Simulation summary

Sn (Pa-3, no. 205) / r²SCAN / electronic DOS in a window of about ±0.2 eV centered on the Fermi energy 0.566 states/eV per atom
Ruddlesden-Popper Ba₂SnO₄ (I4/mmm, no. 139), Mo incorporated on the Sn sublattice (Mo_Sn), on 1 of 5 sublattice sites / PBEsol / total magnetization of the cell 2 μB / largest atomic spin magnetic moment 1.106 μB
Fe₂Co(1 1 0) surface (I4/mmm, no. 139), d_slab = 7.9 Å / r²SCAN / work function 4.89 eV
La₂LuScO₆(11-20) surface (P3m1, no. 156), d_slab = 5.6 Å / SOGGA / calculated minimum direct band gap 2.698 eV
HfTi₂Al₄ (I4/mmm, no. 139) / SOGGA / average volume per atom 16.6 Å³/atom
Ni₃In(10-10) surface (P6₃/mmc, no. 194), d_slab = 13.7 Å / PBEsol / calculated energy gap 0.00 eV [lab value: bulk Ni3In (P63/mmc): band gap 0 eV (a metal, no gap)]
Sn3Bi12S19Cl2 (Cm), middle pair / r²SCAN+rVV10 / calculated highest occupied to lowest unoccupied eigenvalue gap 0.000 eV
KAgRuCl₆ (P312, no. 149), Se incorporated on the Cl sublattice (Se_Cl), dopant: Se, 16.7% / LAK / total magnetization of the cell 1 μB / largest atomic spin magnetic moment 0.873 μB
Ti₃Pd₂Al₂ (R-3m, no. 166), neutral Pd-on-Ti antisite (Pd_Ti) (next to 6 Al, 4 Pd and 4 Ti), 28-atom supercell, elemental reference states / PBEsol / formation enthalpy -1.49 eV
ScZrIr2 (P4/mmm) / PBEsol / average volume per atom 16.8 Å³/atom
CoCr₂Te₄(0 0 1) surface (C2/m, no. 12), d_slab = 11.6 Å / r²SCAN+rVV10 (remark: doubtful: it includes the strain energy of another functional's geometry) / E_surf 1.10 J m-2
Co₂WSi₃ (P-4m2, no. 115), neutral vacant Co site (Va_Co), supercell of 24 atoms / HSE06 / calculated highest occupied to lowest unoccupied eigenvalue gap 0.000 eV
PtPd9Zn2 (P4/mmm), neutral Pt-on-Zn antisite, 48-atom cell, from the pure elements / HSE06 (remark: doubtful: it includes the strain energy of another functional's geometry) / formation enthalpy 1.50 eV
TiVAs (P4/nmm, no. 129) / r²SCAN / average volume per atom 14.8 Å³/atom
PbBiSbO6 (P312) / MACE-MPA-0 (machine-learned potential) / compression modulus 80 GPa
ScAlO3 (P21/m) / HSE06 / a 5.155 Å / lattice parameter b 3.234 Å / lattice constant c 7.428 Å / calculated density 3.371 g/cc / average nearest-neighbor distance ⟨d_NN⟩ 1.846 Å / β angle of the conventional unit cell 107.4 deg [lab value: ScAlO3 (perovskite, Pnma): density 4.28 g/cm³]
CoNi₃Pt₄ (P1, no. 1) / EAM (force field) / G_H 55.78 GPa / aggregate Young's modulus Y (VRH) 154.2 GPa / Γ-point frequency of the computational cell's topmost phonon branch 255.9 1/cm / excess enthalpy over a mechanical mixture of C2/m NiPt and C2/m CoPt 0.792 meV atom⁻¹ / VRH Poisson's ratio 0.382 / v_L (polycrystal) 4.189 km/s
Lu2Sn2O7 (Fd-3m) / PBEsol / average volume per atom 12.4 Å³/atom
LaY4Al2 (R-3m), (10-11) surface, 13.5 Å film / HSE06 (remark: doubtful: it includes the strain energy of another functional's geometry) / E_surf 1.02 J m-2
MoCo2 (P63/mmc) / MACE-MPA-0 (machine-learned potential) / compression modulus 211 GPa
NaZnSb (P4/nmm), neutral Zn-on-Na antisite, under -1.5% of biaxial strain in the (001) plane, 24-atom cell, from the pure elements / PET-OMAD-S (machine-learned potential) / formation enthalpy 1.65 eV
Mg3LaRh8 (Cm), neutral Rh vacancy (site 2 of 4), 36-atom cell / r²SCAN / electronic DOS in a window of about ±0.4 eV centered on the Fermi energy 0.824 states/eV per atom
AgCu5 (Cmmm), (100) surface, 10.9 Å film / r²SCAN / average nearest-neighbor distance ⟨d_NN⟩ 2.510 Å / slab thickness between the outermost nuclei 9.517 Å / shortest nearest-neighbor distance 2.427 Å
ScAsS (P4/nmm), (100) surface, 5.5 Å film / r²SCAN+D3(BJ)-ATM (remark: doubtful) / work function 4.99 eV
Ti₅TaRu₆ (Immm, no. 71), neutral Ru-on-Ti antisite (Ru_Ti) (site 1 of 3), supercell of 24 atoms / r²SCAN / average outward breathing displacement of the defect's nearest neighbours 0.081 Å / max. displacement of host atoms 0.154 Å
Ca2Ir4Ga3Sn (P-4m2), neutral Ga vacancy (5-fold site), 30-atom cell / HSE06 / electronic DOS in a window of about ±0.4 eV centered on the Fermi energy 0.385 states/eV per atom
Sn₂NiF₆ (P-3, no. 147), two-dimensional crystal, 2 monolayers / r²SCAN+rVV10 / energy of cleavage 0.37 J m-2
Ca₂Ni₄InSb₃ (P-4m2, no. 115), neutral Sb-on-Ni antisite (Sb_Ni) (site 2 of 3), 30-atom supercell, elemental reference states / LDA (remark: doubtful: it includes the strain energy of another functional's geometry) / formation enthalpy 1.42 eV
CrIr(1 0 0) surface (Pmma, no. 51), d_slab = 8.3 Å / rMS-RPBEl (remark: doubtful: it includes the strain energy of another functional's geometry) / E_surf 2.68 J m-2
HgZn₅SeTe₅ (Cm, no. 8), neutral interstitial Se (Seᵢ), supercell of 36 atoms / GW (G₀W₀@r²SCAN) / calculated widest DOS gap near the Fermi level E_F 1.806 eV / calculated highest occupied to lowest unoccupied eigenvalue gap 1.806 eV
Zr₆IrTeSe (P-62c, no. 190) / PBEsol / electronic DOS in a window of about ±0.4 eV centered on the Fermi energy 0.697 states/eV per atom / excess enthalpy over a mechanical mixture of P-62m Zr₆IrTe₂ and P-62m Zr₆IrSe₂ 13.68 meV atom⁻¹
BaTl2Cr2O8 (R-3m), neutral Tl vacancy, 26-atom cell / r²SCAN / calculated highest occupied to lowest unoccupied eigenvalue gap 0.000 eV